DFT results

crystal & space group & system & theory & remark & result & observed \\
\hline
RhBiSe & P213 & +3% biaxial strain in the (111) plane & sX-LDA & - & calculated smallest direct gap 0.727 eV & - \\
InCuTiCl$_{6}$ & P312 & -0.75% biaxial strain in the (0001) plane & r²SCAN0 & - & calculated smallest direct gap 2.396 eV & - \\
CsGeO$_{6}$Br & P312 & - & LDA & - & calculated smallest direct gap 1.616 eV & - \\
MgGeO$_{3}$ & P4mm & - & HSE06 & - & calculated smallest direct gap 4.408 eV & MgGeO3 (Pbca): optical gap = 5.68 eV (polycrystal, 295 K, diffuse reflectance) \\
Mg$_{3}$Ga$_{2}$O$_{6}$ & R3m & - & HSE06 & - & calculated smallest direct gap 4.391 eV & - \\
MgS & P3m1 & - & evGW0@r²SCAN & - & calculated smallest direct gap 5.473 eV & - \\
Ba2BiTaO6 & C2/m & +2% uniaxial strain along [100] & HSE06 & - & calculated smallest direct gap 3.594 eV & Ba2BiTaO6 (R-3): band gap = 3.2 eV (film, 40 nm, optical absorption) \\
rock-salt BaS & - & +0.8% biaxial strain in the (111) plane & GW (G₀W₀@HSE06) & - & calculated smallest direct gap 4.016 eV & unstrained BaS (NaCl structure, Fm-3m): smallest direct gap = 3.94 eV (2 K, at X) \\
Mg3Cd2HgTe6 & Cm & - & M06-SX & - & calculated smallest direct gap 1.957 eV & - \\
Hf4ZrS6Se4 & P3m1 & - & vdW-DF & - & calculated smallest direct gap 1.266 eV & - \\
GeSb$_{2}$Te$_{4}$ & R3m & +2.4% uniaxial strain along [11-20] & HSE06 & - & calculated smallest direct gap 0.397 eV & - \\
Y$_{4}$Ag$_{4}$Se$_{3}$STe$_{4}$ & Pm & +3.6% shear strain between [001] and [010] & LDA & - & calculated smallest direct gap 1.386 eV & - \\
Li$_{2}$AgF$_{3}$ & P$\bar{3}$m1 & at 3 GPa & r2SCAN & - & calculated smallest direct gap 2.930 eV & - \\
InGaPAs & Pmm2 & +1.6% biaxial strain in the (001) plane, other dimensions held & PBEsol & doubtful: the gap is so narrow that the bands may be crossed or inverted & calculated smallest direct gap 0.120 eV & - \\
MgCd$_{3}$SSe$_{3}$ & P3m1 & -4.5% biaxial strain in the (0001) plane, other dimensions held & PBEsol+D3(BJ) & - & calculated smallest direct gap 0.964 eV & - \\
W$_{4}$Se$_{5}$Te$_{3}$ & Cm & +3.6% uniaxial strain along [010] & HSE06@PBE & - & calculated smallest direct gap 1.380 eV & - \\
Ni2In-type CaH$_{2}$ & P6$_{3}$/mmc & started as P63/mmc & LDA & - & calculated smallest direct gap 1.895 eV & - \\
thoreaulite (Ta$_{2}$SnO$_{6}$) & - & -4.5% biaxial strain in the (010) plane & HSE06 & - & calculated smallest direct gap 2.851 eV; hole mass (harmonic mean over directions) 0.967 m_e; energy relative to the unstrained cell 36.65 meV/atom; mean in-plane stress, positive in tension -10.38 GPa & - \\
ZrSeTe & P6$_{3}$mc & - & HSE06+D3(BJ) & doubtful & calculated smallest direct gap 0.994 eV & - \\
monoclinic YNbO$_{4}$ & - & -2.25% biaxial strain in the (010) plane & rev-vdW-DF2 & - & calculated smallest direct gap 3.899 eV & unstrained YNbO4 (C2/c): optical gap = 4.3 eV (luminescence excitation spectrum) \\
B2Cl3I3 & P-6 & at 1 GPa & TASK & - & calculated smallest direct gap 3.742 eV & - \\
rhombohedral BiAlO$_{3}$ & - & +1% biaxial strain in the (11-20) plane, other dimensions held & DD-r²SCANH & - & calculated smallest direct gap 4.901 eV & - \\
beta-BBO (BaB$_{2}$O$_{4}$) & - & -2% uniaxial strain along [0001] & HSE06 & - & calculated smallest direct gap 6.767 eV & - \\
BaPdS$_{2}$ & Cmcm & -3% biaxial strain in the (001) plane, other dimensions held & r2SCAN & - & calculated smallest direct gap 0.438 eV & - \\